Computed values

monoclinic copper cadmium gallium sulfide CuCdGaS₃ in No. 8 | r²SCAN | density 4.58 g/cm³ | energy above competing phases 28 meV/atom | cohesive energy 3.48 eV/atom
tetragonal scandium hafnium antimonide ScHfSb in No. 139 | r2SCAN+rVV10 | volume 22 Å³/atom
hexagonal Sc-Au-Al compound ScAuAl in No. 190 | r²SCAN | density 8.09 g/cm³ | energy above competing phases -94 meV/atom | cohesive energy 4.51 eV/atom | states at Fermi level 0.40 per eV per atom
orthorhombic Nd-Ni-Al compound NdNiAl₂ in No. 63 | r²SCAN | bulk modulus 88 GPa
triclinic CdZn₈Fe₃(PO₄)₈ in No. 2 | r2SCAN+U | density 4.06 g/cm³ | energy above competing phases 4 meV/atom
Cs2LiAsO4 in Cmc21, interstitial H | derived from HSE06, and from the study of a defect (r2SCAN, against HSE06's band edges) | formation energy of H⁺ at hydrogen's donor level 2.04 eV
triclinic lanthanum manganese oxide La₅Mn₅O₁₆ in No. 1 | HSE | computed band gap 0.0 eV
rhombohedral ordered Mg₀.₈Hg₀.₂S in No. 160 | a calculation of effective masses (r2SCAN on HSE06's structure, without spin-orbit coupling) | density-of-states mass of the electrons 0.31 mₑ | density-of-states mass of the holes 2.35 mₑ | mean hole mass 1.06 mₑ | electrons' least distance to the next band, among the states near their edge 1.50 eV | electron mass in the lightest direction 0.22 mₑ | electron mass in the heaviest direction 0.74 mₑ
monoclinic Hf₂Sb₂H in No. 12, (20-1) slab | the study of adsorption in BEEF-vdW (on RPBE's structures) | spread of the adsorption energy of O over BEEF-vdW's ensemble 0.34 eV
24R-SiC | HSE | volume 10 Å³/atom; vs experiment: volume 10.37 Å³/atom (24-layer polytype, diffraction)
tetragonal yttrium copper telluride Y₅CuTe₄ in No. 87 | r²SCAN | bulk modulus 58 GPa
Rb2HfSe3 in Cmcm | r2SCAN+rVV10 | density 4.84 g/cm³ | energy above competing phases -55 meV/atom | cohesive energy 4.31 eV/atom
tetragonal thallium magnesium fluoride Tl₃Mg₂F₇ in No. 139 | r²SCAN | elongation of the equilibrium shape 1 | flatness of the equilibrium shape 3.62 | share of the equilibrium shape on its main form of face 66 % | mean surface energy of the equilibrium shape 0.21 J/m² | formation energy of a 5 nm particle -2.841 eV per atom | sphericity of the equilibrium shape 0.69
zincblende InP in No. 216 | GGA-PBEsol | net magnetic moment 0.0 μB/atom
tetragonal potassium platinum silicide KPt₄Si₄ in No. 97 | r²SCAN | density 9.50 g/cm³ | energy above competing phases -94 meV/atom | cohesive energy 5.45 eV/atom | states at Fermi level 0.12 per eV per atom; vs experiment: KPt4Si4 (tetragonal, I4/mcm): density 9.34 g/cm³ (directly measured, not X-ray density)
tetragonal Sb₂OS₂ in No. 129 | HSE06+D3 | computed least direct gap 0.40 eV | computed band gap with spin-orbit coupling 0.21 eV | density 5.64 g/cm³ | energy above competing phases 61 meV/atom; vs experiment: Sb2OS2 (kermesite, P-1): density 4.68 g/cm³ (specific gravity)
Ta5Mo2 in C2/m | r²SCAN (remark: 64% if the elements aren't told apart) | share of the equilibrium shape on its main form of face 23.6 %
triclinic Mg₁₅CdGa₈P₈N₃₂ in No. 1 | r2SCANh | computed band gap 3.8 eV
tetragonal copper zirconium telluride Cu₄ZrTe₄ in No. 121 | HSE | computed least direct gap 2.22 eV | computed band gap with spin-orbit coupling 1.89 eV
monoclinic sodium manganese chloride NaMnCl₄ in No. 15 | r2SCAN+rVV10 | exfoliation energy 11.4 meV/Å²
triclinic V-Mo compound V₂Mo₁₃ in No. 2, (113) slab | r²SCAN | surface energy 3.1 J/m2
tetragonal titanium zinc germanide TiZn₂Ge in No. 123, (111) slab, sites: 1 | RPA, on RPBE's structures | adsorption energy of H in the RPA -0.50 eV | adsorption energy of N in the RPA -0.68 eV | adsorption energy of H less that of N in the RPA 0.18 eV
K2Dy4Cu4S9 in C2/m | r2SCAN+rVV10 | density 5.35 g/cm³ | energy above competing phases 1 meV/atom
hexagonal iridium boride IrB in No. 187, Fᵢ | r²SCAN (remark: with the framework broken) | binding energy of one added F atom -1.21 eV